rutile SnO2 (space group P42/mnm) | rigid-ion Morse (force field) (remark: without LO-TO splitting) | ω_max(Γ): 857 1/cm [lab value: highest zone-centre phonon 782 cm⁻¹ (rutile, single crystal, B2g)]
CdGeN₂ (space group P3m1, No. 156) | PBEsol (remark: without LO-TO splitting) | ω_max(Γ): 819 1/cm
trigonal Te (space group P3221) | PBE (remark: without LO-TO splitting) | ω_max(Γ): 130 1/cm [lab value: highest zone-centre phonon 141 cm⁻¹ (Raman at room temperature)]
Ba2CuCrF8 (space group Fmmm) | PET-OMat-S (machine-learned potential) (remark: without LO-TO splitting) | ω_max(Γ): 461 1/cm
AlY₄N₅ (space group I4/mmm, No. 139), in the unit cell of Sc₄AlN₅ | SevenNet-0 (machine-learned potential) (remark: without LO-TO splitting) | ω_max(Γ): 952 1/cm
GeBi₂Te₄ (space group R3̄m, No. 166), pressure: 8 GPa | LDA (remark: without LO-TO splitting) | ω_max(Γ): 175 1/cm [lab value: GeBi2Te4 (R-3m) at ambient pressure: highest zone-centre phonon 159.8 cm⁻¹ (single crystal, 4 K, Raman scattering)]
HgTe (space group F4̄3m, No. 216) | AM05 (remark: without LO-TO splitting) | ω_max(Γ): 105 1/cm [lab value: HgTe (zinc blende, F-43m): highest zone-centre phonon 116 cm⁻¹ (film, 1.5 K, resonant Raman scattering)]
AlGaB₂N₄ (space group Cm, No. 8) | PBEsol (remark: without LO-TO splitting) | ω_max(Γ): 1016 1/cm
Ni₂CoGe₆ (space group I4/mmm, No. 139) | PET-OMat-S (machine-learned potential) (remark: without LO-TO splitting) | ω_max(Γ): 243 1/cm
BaGa2H2 (space group P-3m1), +3% uniaxial strain along [0001], other dimensions held | PBEsol (remark: without LO-TO splitting) | ω_max(Γ): 1393 1/cm
LiBiO3 (space group R3c) | MACE-MPA-0 (machine-learned potential) (remark: without LO-TO splitting) | ω_max(Γ): 617 1/cm
Zn₃Hg₃S₅Se (space group P3m1, No. 156) | PET-OMat-S (machine-learned potential) (remark: without LO-TO splitting) | ω_max(Γ): 309 1/cm
1T-HfSe2 (space group P-3m1), -0.5% biaxial strain in the (0001) plane | PBE+D3(BJ) (remark: without LO-TO splitting) | ω_max(Γ): 221 1/cm
ZnS (space group R3m, No. 160) | PBEsol (remark: without LO-TO splitting) | ω_max(Γ): 337 1/cm [lab value: ZnS (F-43m): highest zone-centre phonon 277 cm⁻¹ (Raman scattering at room temperature)]
CoMnLi₂P₂ (space group P4̄m2, No. 115), under biaxial strain of -0.5% in the (001) plane | PBE (remark: without LO-TO splitting) | ω_max(Γ): 415 1/cm
Ca₂NH (space group P3̄m1, No. 164), [112̄0]–[11̄00] shear strain: +3% | PET-OMAD-S (machine-learned potential) (remark: without LO-TO splitting) | ω_max(Γ): 743 1/cm
Cd₂SeTe (space group P3m1, No. 156), under biaxial strain of +3% in the (0001) plane | PBE (remark: without LO-TO splitting) | ω_max(Γ): 161 1/cm
HgBa (space group Pm3̄m, No. 221) | PBE (remark: without LO-TO splitting) | ω_max(Γ): 67 1/cm
SiO2 (space group Fd-3m), -1.2% uniaxial strain along [111] | non-SCC DFTB (tight binding) (remark: without LO-TO splitting) | ω_max(Γ): 1289 1/cm [lab value: unstrained SiO2 (P42/mnm): highest zone-centre phonon 966.2 cm⁻¹ (Raman)]
γ-CuBr (space group F-43m), +1.6% uniaxial strain along [110] | PBEsol (remark: without LO-TO splitting) | ω_max(Γ): 145 1/cm [lab value: unstrained CuBr (F-43m): highest zone-centre phonon 138 cm⁻¹ (single crystal, 80 K, Raman)]
In₂SSe₂ (space group P3m1, No. 156) | MACE-MPA-0+D3(BJ) (machine-learned potential) (remark: without LO-TO splitting) | ω_max(Γ): 263 1/cm
Al₂GaInS₆ (space group R3, No. 146) | MACE-MPA-0+D3(BJ) (machine-learned potential) (remark: without LO-TO splitting) | ω_max(Γ): 370 1/cm
ZnCdSSe (space group Pmm2, No. 25), -1.6% uniaxial strain parallel to [001] | PET-MAD-S 1.6 (machine-learned potential) (remark: without LO-TO splitting) | ω_max(Γ): 273 1/cm
YLa (space group P6̄m2, No. 187), pressure: 8 GPa | PET-MAD-S 1.6 (machine-learned potential) (remark: without LO-TO splitting) | ω_max(Γ): 132 1/cm
Hg₂SSe (space group P3m1, No. 156), +1% uniaxial strain parallel to [0001] | Stillinger-Weber (force field) (remark: without LO-TO splitting) | ω_max(Γ): 337 1/cm
SnTiS₄, 2D sheet, biaxial in-plane strain ε = -1.5% | PBE (remark: without LO-TO splitting) | ω_max(Γ): 365 1/cm
InSb (space group P6₃mc, No. 186), in the unit cell of GaSb | PBE (remark: without LO-TO splitting) | ω_max(Γ): 214 1/cm [lab value: unstrained InSb (F-43m): highest zone-centre phonon 184.8 cm⁻¹]
Ge₂SSe (space group R3̄m, No. 166), pressure: 2 GPa | PBE (remark: without LO-TO splitting) | ω_max(Γ): 200 1/cm
cuprite Cu₂O | revPBE+D3(BJ) (remark: without LO-TO splitting) | ω_max(Γ): 662 1/cm [lab value: highest zone-centre phonon 79 meV (Γ4- (Γ15-) mode)]
GaAgO₂ (space group I4̄2d, No. 122) | MACE-MPA-0 (machine-learned potential) (remark: without LO-TO splitting) | ω_max(Γ): 670 1/cm [lab value: GaAgO2 (3-layer polytype, R-3m): highest zone-centre phonon 674 cm⁻¹ (powder, Raman)]
MgKSb (space group P4/nmm, No. 129), in the unit cell of KMgBi | PBEsol (remark: without LO-TO splitting) | ω_max(Γ): 256 1/cm
CeSrO₃ (space group P3m1, No. 156), under biaxial strain of -1.5% in the (0001) plane | PBE (remark: without LO-TO splitting) | ω_max(Γ): 497 1/cm